Calculated properties

compound  symmetry  system  method  result  experimental value
Sr(N3)Cl  P21/m  gap: HSE06, wavelength: 589, thickness: 500  an independent-particle absorption spectrum (r2SCAN+rVV10, shifted to HSE06's gap)  calculated absorption onset offset E_onset − E_g 0.21 eV; spread in the absorption edge across light polarizations 0.32 eV; abs. coeff. (589 nm) 0.00 per μm; photovoltaic efficiency limit for an absorber thickness of 500 nm 0.0 %; real part of the complex refractive index at 589 nm 1.91; birefringence at a wavelength of 589 nm 0.639  -
CsBr2Cl  P2/m  gap: HSE06, wavelength: 589, thickness: 500  an independent-particle absorption spectrum (r2SCAN+rVV10, shifted to HSE06's gap)  calculated absorption onset offset E_onset − E_g 0.22 eV; real part of the complex refractive index at 589 nm 2.23; birefringence at a wavelength of 589 nm 0.968  -
Li3AgS2  Ibam  gap: HSE06, wavelength: 589, thickness: 500  an independent-particle absorption spectrum (r2SCAN+rVV10, shifted to HSE06's gap)  calculated absorption onset offset E_onset − E_g 0.60 eV; spread in the absorption edge across light polarizations 0.33 eV; abs. coeff. (589 nm) 0.00 per μm; photovoltaic efficiency limit for an absorber thickness of 500 nm 1.1 %; real part of the complex refractive index at 589 nm 2.28; birefringence at a wavelength of 589 nm 0.025  -
CaSnS2  I41/amd  gap: own, wavelength: 589, thickness: 500  an independent-particle absorption spectrum (r2SCAN, shifted to r2SCAN+rVV10's gap)  calculated absorption onset offset E_onset − E_g 0.04 eV; spread in the absorption edge across light polarizations 1.14 eV; abs. coeff. (589 nm) 27.20 per μm; photovoltaic efficiency limit for an absorber thickness of 500 nm 24.4 %; real part of the complex refractive index at 589 nm 3.71; birefringence at a wavelength of 589 nm 0.663  -
copper(I) tetraiodomercurate(II)  I-4  gap: HSE06, wavelength: 589, thickness: 500  an independent-particle absorption spectrum (r2SCAN+D4, shifted to HSE06's gap)  calculated absorption onset offset E_onset − E_g 0.02 eV; spread in the absorption edge across light polarizations 0.04 eV; abs. coeff. (589 nm) 5.49 per μm; photovoltaic efficiency limit for an absorber thickness of 500 nm 27.4 %; real part of the complex refractive index at 589 nm 2.79; birefringence at a wavelength of 589 nm 0.057  Cu2HgI4 (I-42m): refractive index = 2.168 (film, at 1064 nm)
BiOI  C2/m  gap: HSE06, wavelength: 589, thickness: 500  an independent-particle absorption spectrum (r2SCAN+D4, shifted to HSE06's gap)  calculated absorption onset offset E_onset − E_g 0.31 eV; spread in the absorption edge across light polarizations 0.58 eV; abs. coeff. (589 nm) 0.00 per μm; photovoltaic efficiency limit for an absorber thickness of 500 nm 11.1 %; real part of the complex refractive index at 589 nm 2.76; birefringence at a wavelength of 589 nm 0.873  -
Ba2(O2)F2  C2/m  gap: HSE06, wavelength: 589, thickness: 500  an independent-particle absorption spectrum (r2SCAN, shifted to HSE06's gap)  calculated absorption onset offset E_onset − E_g 0.72 eV; spread in the absorption edge across light polarizations 0.16 eV; abs. coeff. (589 nm) 0.00 per μm; photovoltaic efficiency limit for an absorber thickness of 500 nm 0.0 %; real part of the complex refractive index at 589 nm 1.67; birefringence at a wavelength of 589 nm 0.081  -
orthorhombic calcium titanate  Pnma  gap: G0W0, wavelength: 589, thickness: 500  an independent-particle absorption spectrum (r2SCAN, shifted to G0W0's gap)  calculated absorption onset offset E_onset − E_g 0.04 eV; real part of the complex refractive index at 589 nm 2.27; birefringence at a wavelength of 589 nm 0.005  refractive index = 2.3 (perovskite, orthorhombic, single crystal, at 589 nm, mean of the principal indices), size of the birefringence = 0.017 (perovskite, at 589 nm)
KZnSiP2  C2/m  gap: own, wavelength: 589, thickness: 500  DFT (r2SCAN)  calculated absorption onset offset E_onset − E_g 1.01 eV; calculated Kane parameter E_p for the transition across the lowest direct bandgap 0.02 eV; spread in the absorption edge across light polarizations 0.11 eV; abs. coeff. (589 nm) 4.64 per μm; photovoltaic efficiency limit for an absorber thickness of 500 nm 9.7 %  -
antimony sulfoiodide  P3m1  gap: own, wavelength: 589, thickness: 500  r2SCAN+D4  calculated absorption onset offset E_onset − E_g 0.01 eV; calculated Kane parameter E_p for the transition across the lowest direct bandgap 1.91 eV; spread in the absorption edge across light polarizations 0.00 eV; abs. coeff. (589 nm) 23.88 per μm; photovoltaic efficiency limit for an absorber thickness of 500 nm 27.9 %; real part of the complex refractive index at 589 nm 4.13  SbSI (phase not stated): refractive index = 2.7 (single crystal, least principal value, typical value)
LaAgCdP2  P3m1  gap: HSE06, wavelength: 589, thickness: 500  an independent-particle absorption spectrum (r2SCAN+rVV10, shifted to HSE06's gap)  calculated absorption onset offset E_onset − E_g 0.50 eV; spread in the absorption edge across light polarizations 0.18 eV; abs. coeff. (589 nm) 17.74 per μm; photovoltaic efficiency limit for an absorber thickness of 500 nm 19.2 %; real part of the complex refractive index at 589 nm 5.19; birefringence at a wavelength of 589 nm 0.359  -
niobium oxide dibromide  P-1  gap: HSE06, wavelength: 589, thickness: 500  an independent-particle absorption spectrum (r2SCAN, shifted to HSE06's gap)  calculated absorption onset offset E_onset − E_g 0.31 eV; real part of the complex refractive index at 589 nm 2.59; birefringence at a wavelength of 589 nm 0.687  -
MgNiO3  R-3  gap: own, wavelength: 589, thickness: 500  DFT (r2SCAN)  calculated absorption onset offset E_onset − E_g 0.10 eV; spread in the absorption edge across light polarizations 0.00 eV; abs. coeff. (589 nm) 31.50 per μm; photovoltaic efficiency limit for an absorber thickness of 500 nm 26.6 %  -
NbOClF  C2  gap: HSE06, wavelength: 459, thickness: 500  an independent-particle absorption spectrum (r2SCAN+rVV10, shifted to HSE06's gap)  calculated absorption onset offset E_onset − E_g 0.27 eV; real part of the complex refractive index at 459 nm 2.35; birefringence at a wavelength of 459 nm 0.724  -
K6BaS4  P42/nmc  gap: HSE06, wavelength: 589, thickness: 500  an independent-particle absorption spectrum (r2SCAN, shifted to HSE06's gap)  calculated absorption onset offset E_onset − E_g 0.32 eV; real part of the complex refractive index at 589 nm 1.84; birefringence at a wavelength of 589 nm 0.023  -
Y2TiSiO7  Cm  gap: HSE06, wavelength: 589, thickness: 500  an independent-particle absorption spectrum (r2SCAN, shifted to HSE06's gap)  calculated absorption onset offset E_onset − E_g 0.12 eV; real part of the complex refractive index at 589 nm 1.84; birefringence at a wavelength of 589 nm 0.031  -